formula; space group; case; theory; remark; result; experimental value
Ba2ScNbO6; P4/mmm; +2% uniaxial strain along [110]; DFT (PBEsol); doubtful; effective mass of electrons 0.44 m_0; -
Cr2Te3; R-3; +1.2% uniaxial strain along [0001]; SevenNet-l3i5 (machine-learned potential); -; "E_strained − E_unstrained 0.458 meV/atom; uniaxial tensile stress (negative in compression) 0.472 GPa"; -
CsSnBrI2 perovskite; P4/mmm; -; PET-MAD-S 1.6 (machine-learned potential); -; V/N 45.1 Å³ per atom; -
CsO; Immm; -1% biaxial strain in the (100) plane; DFT (PBEsol); -; static k value 7.6; -
ZrHfSi2; P21/m; -; BLYP; doubtful: it includes the strain energy of another functional's geometry; formation energy from the elements -0.61 eV per atom; -
LaNbInC; P63mc; -; DFT (r2SCAN); -; average DOS within approximately ±0.2 eV of the Fermi level 0.641 states/eV per atom; -
orthorhombic LaTiO3; Pnma; +1.5% biaxial strain in the (001) plane; DFT (PBEsol); doubtful: the average over energy may be far from the value at the Fermi level itself, and can even change the other way; average DOS within approximately ±0.4 eV of the Fermi level 0.435 states/eV per atom; -
TiTaSiGe; Pmm2; +1% uniaxial strain along [010]; DFT (r2SCAN); -; "d_max from Si to its first coordination shell 2.709 angstrom; ⟨ε_⊥⟩ -0.355 %"; -
In; P6/mmm; -; TPSS; -; V/N 27.0 Å³ per atom; In (I4/mmm): volume = 26.14 Å³/atom (diffraction)
Na3LiCl4; P-43m; -; DFT (PBE); -; formation energy from the elements -1.78 eV per atom; -
Ba2RuSnO6; Fm-3m; -; DFT (PBE); doubtful: it includes the strain energy of another functional's geometry; formation energy from the elements -1.82 eV per atom; -
δ3-MoN; -; +2% biaxial strain in the (0001) plane, other dimensions held; DFT (PBE); doubtful: the average over energy may be far from the value at the Fermi level itself, and can even change the other way; average DOS within approximately ±0.4 eV of the Fermi level 0.405 states/eV per atom; -
YIn2Cu3O6; C2/m; +2.4% uniaxial strain along [001]; DFT (PBEsol); -; calculated lowest direct bandgap 1.009 eV; -
Mg2TiGeO6; R3; +1.6% biaxial strain in the (0001) plane; DFT (PBE); -; effective mass of electrons 1.30 m_0; -
ThAl; Cmcm; +3.6% uniaxial strain along [100]; DFT (r2SCAN); -; calculated E_gap 0.00 eV; -
Ga2AsBr; R3m; +1% biaxial strain in the (0001) plane, other dimensions held; rev-vdW-DF2; without LO-TO splitting; maximum zone-center phonon frequency (no LO-TO splitting) 259 cm^-1; -
Cu; Fm-3m; -; TPSS; doubtful; mean magnitude of the group velocity on the Fermi surface 11.04 10⁵ m/s; -
BaMgTi2O6; Pmm2; -; BLYP; doubtful; effective mass of electrons 1.03 m_0; -
Sb4As3I3; Cm; -; PBE+D3(BJ); -; "lattice parameter along the a axis 21.19 angstrom; b-axis length 4.083 angstrom; c-axis length 7.052 angstrom; density 5.994 g/cm³; mean nearest-neighbour (NN) spacing 2.851 angstrom; angle between the a and c axes of the conventional cell 97.09 °"; -
defect chalcopyrite HgAl2S4; -; on the lattice of HgGa2S4; HSE06@PBE; -; calculated E_gap 3.11 eV; -
W2Mo2STe7; Pm; +2% uniaxial strain along [100]; DFT (LDA); -; hole effective mass m_h* harmonically averaged over directions 2.072 m_0; -
NiCrO4; Cmcm; +0.5% uniaxial strain along [100]; DFT (PBEsol); -; net magnetic moment μ 0.33 μB per atom; -
SiGe; Pmma; +2.4% biaxial strain in the (100) plane; GFN1-xTB (tight binding); -; "E_strained − E_unstrained 12.04 meV/atom; direction-averaged in-plane stress σ_ip (positive for tension) 3.351 GPa"; -
Hf2VPtSi4; Pm; -; DFT (r2SCAN); -; "minimum first-shell distance around V 2.510 angstrom; d_max from V to its first coordination shell 3.136 angstrom"; -
Ti2SiN4; I-42d; -; PET-OMAD-S+D3(BJ) (machine-learned potential); -; formation energy from the elements -1.36 eV per atom; -
InVO3; R3c; -2.4% uniaxial strain along [0001]; LAK; -; net magnetic moment μ 0.40 μB per atom; -
rock-salt CrN; Fm-3m; -3% uniaxial strain along [111]; DFT (r2SCAN); not the ground state; "mean magnitude of the group velocity on the Fermi surface 2.559 10⁵ m/s; spin polarization ratio near the Fermi energy 74.71 %; maximum local spin moment 2.834 μ_B"; unstrained CrN (Fm-3m): ordered moment = 2.4 μB (for Cr, in the orthorhombic phase below the Néel point, by neutron diffraction)
ZrTiNbN3; Imm2; -1.5% uniaxial strain along [100]; DFT (r2SCAN); -; average DOS within approximately ±0.2 eV of the Fermi level 0.391 states/eV per atom; -
YSc2InN4; P4mm; -1.5% biaxial strain in the (001) plane; DFT (PBEsol); -; V/N 12.2 Å³ per atom; -
NbSnSe2Te2; -; sheet; DFT (PBEsol); -; average DOS within approximately ±0.2 eV of the Fermi level 0.439 states/eV per atom; -
CdSnCu2S4; C2; -; PBE+D3(BJ); -; V/N 17.5 Å³ per atom; -
TaMoCo6; P-6m2; -2.25% biaxial strain in the (0001) plane; revPBE; -; average DOS within approximately ±0.2 eV of the Fermi level 0.968 states/eV per atom; -